Computed values

| Compound | Space group | System | observed | Theory | Result |
|---|---|---|---|---|---|
| C40 molybdenum disilicide | - | +3% [0001] uniaxial strain, lateral dimensions fixed | - | HSE06 hybrid DFT | calculated lowest direct band-gap energy E_dir 1.172 eV; E_strain 15.64 meV/atom; uniaxial tensile stress (negative in compression) 12.32 GPa |
| K3 Na1 Nb4 O12 | Im-3m | -2.4% (111) biaxial strain | - | DFT (PBEsol) | calculated lowest direct band-gap energy E_dir 1.560 eV |
| C32H22O2 | P21/c | - | - | r2SCAN+D3(BJ) | calculated lowest direct band-gap energy E_dir 1.688 eV |
| C1 F1 I3 | Pnma | P = 4.5 GPa | - | PBEsol+D3(BJ) | calculated lowest direct band-gap energy E_dir 1.677 eV |
| Li4BaAs2 | R-3m | - | - | r2SCAN meta-GGA | calculated lowest direct band-gap energy E_dir 1.585 eV |
| scandium oxychloride | C2/m | - | - | DD-r2SCANH | calculated lowest direct band-gap energy E_dir 7.341 eV |
| O6 Pb2 Sb1 Ta1 | R-3 | P = 6 GPa | - | HSE06@PBE | calculated lowest direct band-gap energy E_dir 1.845 eV |
| La4 O8 Pt1 | Cmmm | P = 1.5 GPa | - | HSE06 hybrid DFT | calculated lowest direct band-gap energy E_dir 3.535 eV |
| Ag1 K5 O2 Te1 | P4/mmm | - | - | HSE06 hybrid DFT | calculated lowest direct band-gap energy E_dir 2.808 eV |
| Ag2 Cd1 Cs2 Mg1 S4 | C222 | - | - | HSEsol | calculated lowest direct band-gap energy E_dir 3.154 eV; median optical excitation energy 6.793 eV |
| Br1 Cl1 In2 O2 | Pmm2 | at the lattice parameters of Tl2O2ClBr | - | HSE06+D3 | calculated lowest direct band-gap energy E_dir 3.451 eV |
| krypton | Fm-3m | - | Kr (solid, Fm-3m): band gap 11.7 eV (from Wannier series limit, n=2 and 3 lines, optical exciton series) | DD-r2SCANH | calculated lowest direct band-gap energy E_dir 12.18 eV |
| CuNbO3 | P21/c | -2% biaxial strain in the (001) plane | unstrained CuNbO3 (C2/m): smallest direct gap 2.09 eV (powder, diffuse reflectance) | HSE12s | calculated lowest direct band-gap energy E_dir 2.181 eV; median optical excitation energy 6.652 eV |
| Ge4 O7 S1 | R3 | - | - | HSE06 hybrid DFT | calculated lowest direct band-gap energy E_dir 1.778 eV; median optical excitation energy 7.842 eV |
| alpha-quartz germanium dioxide | P3121 | +1.5% [1-100] uniaxial strain, lateral dimensions fixed | unstrained GeO2 (hexagonal, quartz type, P3121): band gap 6.6 eV | HSE06 hybrid DFT | calculated lowest direct band-gap energy E_dir 5.594 eV |
| SiC | I-4 | - | SiC (cubic, F-43m): smallest direct gap 6.0 eV (300 K) | vdW-DF | calculated lowest direct band-gap energy E_dir 1.585 eV |
| In2 Mg2 O5 | P63/mmc | - | - | TASK | calculated lowest direct band-gap energy E_dir 3.249 eV |
| Cd3 Hg2 S1 Se4 | R3m | +1% [0001] uniaxial strain | - | HSE06 hybrid DFT | calculated lowest direct band-gap energy E_dir 0.562 eV |
| Al2 As6 Ga5 In1 P2 | Fmm2 | -4.5% equibiaxial strain in (001), other strain components zero | - | HSE06 hybrid DFT | calculated lowest direct band-gap energy E_dir 1.893 eV |
| lithium orthoniobate | I-42m | - | - | HSE06 hybrid DFT | calculated lowest direct band-gap energy E_dir 7.103 eV; hole effective mass (harmonic mean over directions) 1.991 m₀ |
| C5H3Cl2HgI2As | C2/c | - | - | HSE06+D3(BJ) | calculated lowest direct band-gap energy E_dir 3.135 eV |
| ordered SnSe0.5Te0.5 | Cm | +1% [100] uniaxial strain, lateral dimensions fixed | - | HSE06 hybrid DFT | calculated lowest direct band-gap energy E_dir 1.069 eV |
| Be3N2 | P63/mmc | +3% biaxial strain in the (0001) plane | Be3N2 (Ia-3): band gap 3.8 eV (film, ellipsometry) | HSE06 hybrid DFT | calculated lowest direct band-gap energy E_dir 5.923 eV; hole effective mass (harmonic mean over directions) 0.744 m₀; E_strain 20.96 meV/atom; mean in-plane normal stress in the tension-positive convention 15.87 GPa |
| Ca2 Ga2 O5 | Ima2 | - | - | HSEsol | calculated lowest direct band-gap energy E_dir 3.854 eV; median optical excitation energy 10.78 eV |
| Al2 Ga2 Se1 Te5 | P1 | - | - | mBJ | calculated lowest direct band-gap energy E_dir 1.666 eV |
| Cd1 Pb3 S2 Se2 | R3m | -2.25% equibiaxial strain in (11-20), other strain components zero | - | GW (G₀W₀@r2SCAN) | calculated lowest direct band-gap energy E_dir 0.909 eV |
| Ba2 Br2 Mg1 S2 | I4/mmm | +1.2% (001) biaxial strain | - | WC | calculated lowest direct band-gap energy E_dir 2.820 eV |
| Cd1 Pb5 S2 Se4 | P1 | at the lattice parameters of CdHg5S2Se4 | - | mBJ | calculated lowest direct band-gap energy E_dir 0.987 eV |
| La2AsPO8 | I-4 | +2% uniaxial strain along [100], other dimensions held | - | HSE06 hybrid DFT | calculated lowest direct band-gap energy E_dir 6.427 eV; E_strain 3.083 meV/atom; uniaxial tensile stress (negative in compression) 4.162 GPa |
| Ag1 S2 Sc1 | P3m1 | - | - | HSE06 hybrid DFT | calculated lowest direct band-gap energy E_dir 3.067 eV; isotropic shear modulus μ (Hill approximation) 23.46 GPa; E_VRH 63.39 GPa; C11 112.7 GPa; C12 44.51 GPa; C13 51.15 GPa |
| Hf2 La2 O9 Si1 | C2/m | - | - | evGW@r2SCAN | calculated lowest direct band-gap energy E_dir 7.572 eV |
| C4H4GaI3N2 | P-1 | +1.6% equibiaxial strain in (001), other strain components zero | - | HSE06+D3(BJ) | calculated lowest direct band-gap energy E_dir 3.379 eV |